Calculated properties

Formula; Symmetry; Case; expt.; Theory; Remark; Result
bcc Nb; -; -; volume = 18.56 Å³/atom (diffraction); GGA-PBEsol; -; volume 17 Å³ per atom
Cs2GeCl6; Fm-3m; -2.25% biaxial strain in the (001) plane; -; PET-MAD-S 1.6 (machine-learned potential); without LO-TO splitting; highest zone-center phonon frequency 296 cm⁻¹